First-principles data

Q: What does DFT (r2SCAN) give for HfZrGe₂O₈ [No. 119]?
A: The volume is 11.7 Å³/atom.

Task: estimate the hybrid DFT (HSE06) result for ZrTa₂Mo [No. 123].
Answer: density of states within about 0.2 eV of the Fermi level 0.919 states/eV per atom and mean Fermi velocity 4.212 10⁵ m/s

Task: estimate the DFT-PBEsol result for InCoF₆ [No. 148].
Answer: lowest optical phonon at the zone centre (negative if imaginary) 114.4 cm⁻¹

Task: estimate the rVV10 result for Ca₂PF [No. 59] (biaxially strained by +3% in the (001) plane).
Answer: computed smallest direct gap 1.337 eV

Task: estimate the r²SCAN+rVV10 result for CdGe2I6 [C2/m].
Answer: mean distance from the Cd site to its 6 nearest neighbours 2.996 Å

Q: What does optB86b-vdW give for In₃NAsSb [No. 156] (-0.5% uniaxial deformation along [11̄00])?
A: The density of states within about 0.2 eV of the Fermi level is 0.180 states/eV per atom.

Task: estimate the SevenNet-l3i5+D3(BJ) (machine-learned potential) result for Ca₄MgTe₅ [No. 71].
Answer: bulk modulus 42 GPa

Q: What does HSE06+D3 give for GaCl [No. 12]?
A: The lattice constant a is 8.689 Å, the lattice constant b is 4.628 Å, the lattice constant c is 6.289 Å, the density is 3.042 g/cm³, the mean distance to the nearest neighbour is 2.406 Å and the β of the conventional cell is 114.8 °.

Q: What does PET-MAD-S 1.6 (machine-learned potential) give for Li₂LaLuTe₄ [No. 10]?
A: The lowest optical phonon at the zone centre (negative if imaginary) is 43.23 cm⁻¹.

Task: estimate the DFT-PBEsol result for NbGe₂ [No. 70].
Answer: bulk modulus 154 GPa

Q: What does HSE03+SOC give for In₂Ga₅P₇ [No. 119]?
A: The computed band gap is 1.87 eV.

Experimentally, unstrained SnO2 (P42/mnm) has a volume of 11.92 Å³/atom (diffraction).
Task: estimate the DFT (LDA) result for α-PbO2-type SnO2 [Pbcn] (+0.8% biaxial strain in the (001) plane).
Answer: volume 11.6 Å³/atom

In experiments on NbSi2 (P6222), the volume is 14.60 Å³/atom (diffraction).
Task: estimate the DFT-PBEsol result for C40 NbSi2 [P6222].
Answer: volume 14.4 Å³/atom

Task: estimate the hybrid DFT (HSE06) result for Rb4SeTe [R-3m].
Answer: computed band gap 2.55 eV

Q: What does DFT-PBEsol give for Rb3LiI8 [Cm] (remark: without LO-TO splitting)?
A: The highest zone-center phonon frequency is 252 cm-1.

Q: What does hybrid DFT (HSE06) give for AgZn₄ [No. 12]?
A: The computed band gap is 0.00 eV.

Q: What does r²SCAN+D3(BJ) give for Sc₂SiGeSe₆ [No. 146]?
A: The volume is 24.5 Å³/atom.

Task: estimate the DFT (r2SCAN) result for VAg₂ [No. 63] (remark: not the ground state; doubtful).
Answer: formation energy 0.32 eV/atom

Task: estimate the DFT-PBEsol result for CaNi₄S₄O₄ [No. 12].
Answer: volume 13.2 Å³/atom

Task: estimate the DFT (LDA) result for AlGa₂P₂Sb [No. 8] (biaxially strained by +2% in the (100) plane).
Answer: energy relative to the unstrained cell 8.915 meV/atom and mean in-plane stress, positive in tension 3.122 GPa

Q: What does PET-MAD-S 1.6 (machine-learned potential) give for InAl₄As₄Sb [No. 119]?
A: The shear modulus (Hill average) is 33.62 GPa, the Young's modulus (Hill average) is 85.29 GPa, the elastic constant C11 is 112.0 GPa, the elastic constant C12 is 25.51 GPa, the elastic constant C13 is 46.47 GPa and the elastic constant C33 is 91.65 GPa.

Q: What does BLYP give for Y₂NiZnSi₂ [No. 25]?
A: The density of states within about 0.2 eV of the Fermi level is 0.583 states/eV per atom.

Task: estimate the DFT-PBEsol result for β-RbSiH₃.
Answer: mean electronic relative permittivity 3.990 and long-wavelength refractive index (mean over directions) 1.997

Q: What does HISS give for WMo₂Se₂Te₄ [No. 156] (+2% biaxial strain parallel to (0001), zero out-of-plane strain)?
A: The computed smallest direct gap is 0.605 eV.

Task: estimate the DFT-PBEsol result for IrRh [P-6m2].
Answer: density of states within about 0.2 eV of the Fermi level 1.395 states/eV per atom, mean Fermi velocity 4.306 10⁵ m/s, shear modulus (Hill average) 141.5 GPa, Young's modulus (Hill average) 373.2 GPa, elastic constant C11 579.4 GPa and elastic constant C12 212.6 GPa

Task: estimate the HSE06+D3(BJ) result for Ca₂ICl₃ [No. 8].
Answer: bulk modulus 18 GPa

Task: estimate the DFT-PBEsol result for Cd₄HgSeTe₄ [No. 82] (-1.2% uniaxial deformation along [110]).
Answer: lowest optical phonon at the zone centre (negative if imaginary) 32.41 cm⁻¹

Q: What does DFT-PBEsol give for Nb₃ZnPt₄ [No. 139]?
A: The formation energy is -0.53 eV/atom.

Q: What does DFT-PBEsol give for SrLaAu₂P₂ [No. 164] (-1.2% uniaxial deformation along [112̄0])?
A: The volume is 22.0 Å³/atom.

Task: estimate the SevenNet-l3i5+D3(BJ) (machine-learned potential) result for Mg₂Hg₂Se₃Te [No. 156] (biaxially strained by +1% in the (0001) plane).
Answer: lowest optical phonon at the zone centre (negative if imaginary) 18.23 cm⁻¹

Task: estimate the DFT (r2SCAN) result for HfRuIrAl [F-43m] (-1% uniaxial strain along [111]).
Answer: energy relative to the unstrained cell 1.642 meV/atom and uniaxial stress, positive in tension -3.410 GPa

Task: estimate the hybrid DFT (HSE06) result for LaZr3 [P-6m2].
Answer: volume 26.1 Å³/atom